DFT results

Compound & Symmetry & Method & Remark & Mean atomic volume [Å³ per atom] & experiment \\
\hline
MgGa$_2$GeN$_4$ & Amm2 & DFT-r2SCAN & - & 11.7 & - \\
ordered Na$_{0.5}$Li$_{0.5}$RuO$_2$ & Fdd2 & MACE-MPA-0 (machine-learned potential) & - & 10.1 & - \\
Cs2IBr3 & Cm & PET-OMAD-S (machine-learned potential) & - & 46.6 & - \\
Sc4RhGa3 & P4/mmm & DFT-r2SCAN & - & 18.1 & - \\
Mg$_4$Ga$_2$BiSbN$_8$ & Pm & DFT-PBEsol & - & 13.3 & - \\
KAuC$_2$ & P4/mmm & PET-OMAD-S (machine-learned potential) & - & 23.1 & - \\
CuAgHgSnTe$_4$ & C2 & DFT-r2SCAN & - & 32.1 & - \\
Na$_2$CN$_2$ (sodium cyanamide) & C2/m & DFT (LDA) & - & 12.1 & - \\
alpha-PbO2-type stannic oxide & Pbcn & DFT-HSE06 & - & 11.8 & SnO2 (P42/mnm): volume = 11.92 Å³/atom (diffraction) \\
CeAgAs$_2$ & P4/nmm & DFT-PBEsol & - & 20.3 & volume = 21.88 Å³/atom (diffraction) \\
ordered Zr$_{0.5}$Ti$_{0.5}$SiO$_4$ & I-4m2 & DFT-HSE06 & - & 10.3 & - \\
RaAs$_2$O$_6$ & P-31m & r2SCAN+rVV10 & - & 13.9 & - \\
CuAg$_3$Pb$_2$Te$_6$ & P1 & DFT-PBEsol & - & 32.2 & - \\
CrMnAl & I4mm & DFT-PBEsol & - & 11.7 & - \\
Ti$_4$AgAu$_5$ & Cmmm & MACE-MPA-0 (machine-learned potential) & - & 17.3 & - \\
K$_2$CuCoH$_6$ & P-3m1 & SevenNet-l3i5 (machine-learned potential) & - & 12.8 & - \\
Zr$_3$In$_2$Ga & P4/mmm & PET-OMAD-S (machine-learned potential) & - & 20.2 & - \\
CsBr2 & C2/m & AM05 & - & 48.0 & - \\
Nb3VMo2Al2 & C2 & DFT-r2SCAN & - & 16.0 & - \\
ordered In$_{0.25}$Ga$_{0.75}$Te$_{0.25}$Se$_{0.5}$S$_{0.25}$ & Pm & r2SCAN+D3(BJ) & - & 26.8 & - \\
AlZrTaO$_6$ & P4$_2$nm & DFT-r2SCAN & - & 11.1 & - \\
NaLi3C4N4 & Pm & DFT-r2SCAN & doubtful: the cell isn't fully relaxed & 19.3 & - \\
La4SnPb3O4 & I4mm & DFT-PBEsol & - & 23.3 & - \\
ordered YSb$_2$O$_4$Br$_{0.5}$Cl$_{0.5}$ & I4/mmm & SevenNet-0 (machine-learned potential) & - & 16.4 & - \\
CoCu6 & R-3m & PET-OMat-S (machine-learned potential) & - & 11.6 & - \\
ScNi2Al2 & P4/nmm & DFT-PBEsol & - & 14.8 & - \\
ordered Sr$_{0.5}$Ca$_{0.5}$Co$_2$GaB & C2 & DFT-r2SCAN & - & 15.0 & - \\
LaYAgZn & P4mm & DFT-r2SCAN & - & 25.0 & - \\
La2Zn4Ge2CN & C2/m & DFT-PBEsol & - & 16.8 & - \\
CoPdNi$_4$ & P4mm & DFT-PBEsol & - & 11.2 & - \\
Y3Au2Ge4 & C2/m & DFT-r2SCAN & - & 21.3 & - \\
NaAu3Co4O8 & Imm2 & DFT-r2SCAN & - & 10.9 & - \\